Calculated properties

We ran DFT (LDA) on Y2ScAlO6 in R-3 (remark: without LO-TO splitting) and found that its highest zone-center phonon frequency is 740 cm-1.

We ran MACE-MPA-0 (machine-learned potential) on trigonal intermetallic Ir3RhCo6 in P3m1, trigonal (remark: without LO-TO splitting) and found that its highest zone-center phonon frequency is 254 cm-1.

When trigonal intermetallic VWMn4 in P-3m1, trigonal is calculated with MACE-MPA-0 (machine-learned potential) (remark: without LO-TO splitting), the highest zone-center phonon frequency is 285 cm-1.

We ran PET-OMat-S (machine-learned potential) on orthorhombic intermetallic Ta3W2Ru in Cmmm, orthorhombic (remark: without LO-TO splitting) and found that its highest zone-center phonon frequency is 202 cm-1.

When monoclinic intermetallic LaZnGa in C2/m, monoclinic is calculated with PET-OMat-S (machine-learned potential) (remark: without LO-TO splitting), the highest zone-center phonon frequency is 190 cm-1.

We ran DFT-PBEsol on tetragonal intermetallic WRu4Al3 in I4/mmm, tetragonal (remark: without LO-TO splitting) and found that its highest zone-center phonon frequency is 374 cm-1.

When orthorhombic intermetallic FeAg2 in Pnma, orthorhombic is calculated with EAM (force field) (remark: without LO-TO splitting), the highest zone-center phonon frequency is 221 cm-1.

We ran MACE-MPA-0 (machine-learned potential) on rhombohedral GeSi12C in R3m, rhombohedral (remark: without LO-TO splitting) and found that its highest zone-center phonon frequency is 620 cm-1.

When hexagonal CaCuOS in P6_3mc, hexagonal is calculated with DFT-PBEsol (remark: without LO-TO splitting), the highest zone-center phonon frequency is 480 cm-1.

We ran PET-OMat-S (machine-learned potential) on monoclinic intermetallic Pt6Cu3AlIn2 in C2/m, monoclinic (remark: without LO-TO splitting) and found that its highest zone-center phonon frequency is 278 cm-1.

We ran EAM (force field) on orthorhombic intermetallic Fe5Pt4Ni in Pmmm, orthorhombic (remark: without LO-TO splitting) and found that its highest zone-center phonon frequency is 259 cm-1.

When orthorhombic intermetallic Hf4Co2NiIr in Pmm2, orthorhombic is calculated with PET-OMat-S (machine-learned potential) (remark: without LO-TO splitting), the highest zone-center phonon frequency is 209 cm-1.

When monoclinic lithium bismuth sulfide LiBiS in P2_1/m, monoclinic is calculated with DFT (LDA) (remark: without LO-TO splitting), the highest zone-center phonon frequency is 407 cm-1.

We ran PET-OMat-S (machine-learned potential) on trigonal ordered PbHg1.5Zn0.5S3 in P3m1, trigonal (remark: without LO-TO splitting) and found that its highest zone-center phonon frequency is 274 cm-1.

We ran DFT-r2SCAN on Y2S2Te in P-3m1 (remark: without LO-TO splitting) and found that its highest zone-center phonon frequency is 288 cm-1.

We ran r²SCAN+D3(BJ) on monoclinic C28H22O2S4 in P2_1/c, monoclinic (pressure: 0.5 GPa) (remark: without LO-TO splitting) and found that its highest zone-center phonon frequency is 3247 cm-1.

We ran DFT-PBEsol on orthorhombic intermetallic Nb11Ta in Cmmm, orthorhombic (remark: without LO-TO splitting) and found that its highest zone-center phonon frequency is 220 cm-1.

When trigonal GeC in P3m1, trigonal (pressure: 5 GPa) is calculated with PET-OMat-S (machine-learned potential) (remark: without LO-TO splitting), the highest zone-center phonon frequency is 777 cm-1.

When CsCdCO3F in P-6m2 is calculated with DFT-PBEsol (remark: without LO-TO splitting), the highest zone-center phonon frequency is 1450 cm-1.

When tetragonal cesium uranium oxide Cs2UO4 in I4/mmm, tetragonal (under biaxial strain of +0.75% in the (001) plane) is calculated with DFT-PBEsol (remark: without LO-TO splitting), the highest zone-center phonon frequency is 668 cm-1.

We ran rev-vdW-DF2 on COS in R3m (at 4.5 GPa) (remark: without LO-TO splitting) and found that its highest zone-center phonon frequency is 1992 cm-1. Measurements on COS (R3m) find a highest zone-centre phonon of 2004 cm⁻¹ (film, 65 K, infrared transmission at normal incidence).

When tetragonal intermetallic Ti2WAl in P4/mmm, tetragonal is calculated with optPBE-vdW (remark: without LO-TO splitting), the highest zone-center phonon frequency is 301 cm-1.

When tetragonal Ag5F4I in I4/m, tetragonal is calculated with PET-MAD-S 1.6 (machine-learned potential) (remark: without LO-TO splitting), the highest zone-center phonon frequency is 305 cm-1.

When tetragonal intermetallic Zr5Au3 in P4/mmm, tetragonal is calculated with MACE-MPA-0 (machine-learned potential) (remark: without LO-TO splitting), the highest zone-center phonon frequency is 203 cm-1.

We ran PET-OMat-S (machine-learned potential) on hexagonal lanthanum indium germanide La6InGe2 in P-62m, hexagonal (remark: without LO-TO splitting) and found that its highest zone-center phonon frequency is 162 cm-1.

We ran PET-OMat-S (machine-learned potential) on rhombohedral MgSnC2N4 in R-3m, rhombohedral (remark: without LO-TO splitting) and found that its highest zone-center phonon frequency is 2196 cm-1.

We ran MACE-MPA-0 (machine-learned potential) on RuRh2Ga3 in P4/mmm (remark: without LO-TO splitting) and found that its highest zone-center phonon frequency is 210 cm-1.

When CoNi2Cu2Al5 in P4mm is calculated with DFT-HSE06 (remark: without LO-TO splitting), the highest zone-center phonon frequency is 378 cm-1.

We ran PET-OMat-S (machine-learned potential) on YMn3Ni2 in P6/mmm (remark: not the ground state; without LO-TO splitting) and found that its highest zone-center phonon frequency is 285 cm-1.

We ran rev-vdW-DF2 on α-cristobalite SiO2 in P41212 (remark: without LO-TO splitting) and found that its highest zone-center phonon frequency is 1125 cm-1. As measured, it has a highest zone-centre phonon of 1196 cm⁻¹ (powder, infrared spectroscopy).

When triclinic C18H10Cl2 in P-1, triclinic (pressure: 6 GPa) is calculated with r²SCAN+D3(BJ) (remark: without LO-TO splitting), the highest zone-center phonon frequency is 3247 cm-1.

We ran DFT-PBEsol on Sc3SnC2 in P63/mmc (remark: without LO-TO splitting) and found that its highest zone-center phonon frequency is 566 cm-1.